Simulation summary

formula  symmetry  case  method  remark  result  measured
zinc-blende boron phosphide  F-43m  -  GFN1-xTB (tight binding)  -  V/N 12.0 A^3/atom  volume 11.68 Å³/atom (diffraction)
CdCl2-type cadmium(II) bromide  -  -1.2% biaxial strain parallel to (0001)  rev-vdW-DF2  without LO-TO splitting  top zone-centre optical mode 164 cm-1  -
rock-salt BaSe  Fm-3m  -  GGA-PBEsol  -  bulk modulus B 40 GPa  bulk modulus 43 GPa (high-pressure x-ray diffraction)
YGaN2  P-4m2  -  GGA-PBEsol  -  min. optical phonon freq. at Γ (imag. as negative) 161.3 cm-1; κl,avg (300 K) 21.31 W m⁻¹ K⁻¹; κ_lat ⊥ c at 300 K 25.98 W m⁻¹ K⁻¹; κL,c(300 K) 11.97 W m⁻¹ K⁻¹; direction-averaged lattice contribution to the thermal conductivity at 300 K with every element isotopically pure 21.52 W m⁻¹ K⁻¹  -
Si (silicon)  -  -  GGA-PBE  -  Voigt–Reuss–Hill shear modulus 62.21 GPa; Hill-averaged Young's modulus 151.3 GPa; elastic modulus C11 152.7 GPa; elastic modulus C12 57.04 GPa; elastic modulus C44 74.15 GPa  shear modulus 68.9 GPa, Young's modulus 169 GPa (along cantilever length), C11 165.7 GPa (single crystal, 293 K, ultrasonic), C12 64 GPa (cubic, single crystal, 298 K, adiabatic), C44 79.6 GPa (cubic, single crystal, 298 K)
PtAg  P4/mmm  -  r²SCAN  -  bulk resistivity × MFP, directional mean 8.799 10⁻¹⁶ Ω m²; basal-plane resistivity scaling figure of merit (ρ0λ) 7.026 10⁻¹⁶ Ω m²; ρ0 × λ (∥ c) 17.77 10⁻¹⁶ Ω m²; νH 0.381; isotropic aggregate VP 3.861 km/s; transverse sound velocity vt of the polycrystalline aggregate 1.692 km/s  -
ferroelectric LN  -  under an applied pressure of 8 GPa  GGA-PBE  -  V/N 10.2 A^3/atom  LiNbO3 (R3c) at ambient pressure: volume 10.61 Å³/atom (293 K, diffraction)
Ca2ZnN2  I4/mmm  +1.6% biaxial strain in the (001) plane, other dimensions held  GGA-PBE  -  calculated Eg^dir 1.003 eV  unstrained Ca2ZnN2 (crystalline Ca2ZnN2, I4/mmm): smallest direct gap 1.9 eV (powder)
NbRh3  Pm-3m  -  GGA-PBEsol  without LO-TO splitting  top zone-centre optical mode 222 cm-1  -
KAgBr2  P4/mmm  -  GGA-PBE  -  V/N 30.5 A^3/atom  -
TiPdSn  F-43m  in the HfPdSn lattice  DFT-LDA  -  me* 0.93 m0  -
tetragonal SiS2  I-42d  -  GGA-PBEsol  without LO-TO splitting  top zone-centre optical mode 541 cm-1  SiS2 (bulk chain structure of edge-sharing tetrahedra, Ibam): highest zone-centre phonon 630 cm⁻¹ (Raman)
AlAs (aluminum arsenide)  -  -1.5% biaxial strain parallel to (001)  PBEsol on HSE06 bands+SOC  -  spherically averaged electron mobility μn (300 K) 529.1 cm2/V·s; 300 K electron mobility averaged within the strain plane 458.1 cm2/V·s; mobility of electrons along the normal to the strained plane at T = 300 K 671.1 cm2/V·s; directionally averaged hole mobility at 300 K 301.0 cm2/V·s; average hole mobility in the strained plane at 300 K 337.0 cm2/V·s; out-of-plane hole mobility at 300 K (normal to the strain plane) 228.9 cm2/V·s  unstrained AlAs (F-43m): electron mobility 294 cm²/(V s) (300 K, Hall mobility, relatively pure samples); unstrained AlAs (zincblende, F-43m): hole mobility 100 cm²/(V s)
TaMoC2  P-3m1  -  DFT-LDA  -  min. optical phonon freq. at Γ (imag. as negative) 142.6 cm-1  -
Ag (elemental silver)  -  -  GGA-PBEsol  -  density of states within about 0.4 eV of the Fermi energy 0.277 states/eV per atom; elastic modulus C12 106.6 GPa; elastic modulus C44 54.09 GPa; highest Gamma-point phonon wavenumber of the calculated cell 175.8 cm-1  C12 89.7 GPa (fcc, single crystal, 298 K), C44 46.1 GPa (A1, single crystal, 298 K, adiabatic)
rhombohedral perovskite potassium niobium oxide  -  uniaxial strain ε = +0.5% along [0001]  GGA-PBEsol  -  V/N 12.9 A^3/atom  unstrained KNbO3 (P4mm): volume 12.98 Å³/atom (diffraction)